Calculations on Na2CdZn3AlGaO8 [P1] with DFT-PBEsol yield a mean electron mass of 0.26 m_e.

With DFT-PBEsol, we obtain for Ag3NbSe3Te [R3m] an elastic Debye temperature of 161.5 K.

With CHGNet 0.3.0 (machine-learned potential), we obtain for Y3MoO6 [R-3] a volume of 14.6 Å³/atom.

With HISS, we obtain for CdHg5S4Te2 [P3m1] (uniaxial strain ε = +2% along [11-20]) a volume of 28.4 Å³/atom.

With DFT-r2SCAN, we obtain for iron orthotantalate [F222] a hole mass (harmonic mean over directions) of 1.981 m_e, a highest zone-centre vibration of the computed cell of 938.9 cm⁻¹ and a largest spin moment on one atom of 3.952 μB. Measurements on FeTaO4 (P42/mnm) find an ordered moment of 2.96 μB (for Fe, 77 K).

Calculations on Mn2Sb2Sr [P-3m1] ((0001)-plane biaxial strain: -1%) with AM05 (remark: not the ground state) yield a calculated band gap of 0.00 eV.

With MVS, we obtain for Cd5Se4Te [C2/m] (remark: doubtful: the gap is so narrow that the bands may be crossed or inverted) a calculated band gap of 0.10 eV. Experiment gives CdSe0.8Te0.2 (alloy, P63mc) a band gap of 1.56 eV (film, optical absorption).

Calculations on CdIn6Y3Zn2 [C2/m] (uniaxial strain ε = +1% along [010]) with PET-OMAD-S (machine-learned potential) yield a volume of 22.4 Å³/atom.

With RPA@r2SCAN, we obtain for RhTeY [F-43m] an energy of formation of -1.18 eV/atom.

With MACE-MPA-0 (machine-learned potential), we obtain for ScV3Ru4 [P4/mmm] a lowest optical phonon at the zone centre (negative if imaginary) of 96.56 cm⁻¹.

With r2SCAN+rVV10, we obtain for In3S2Te [C2/m] a volume of 30.1 Å³/atom.

With DFT-r2SCAN, we obtain for AgGeSb [P213] (remark: without LO-TO splitting) a top optical phonon of 170 cm-1.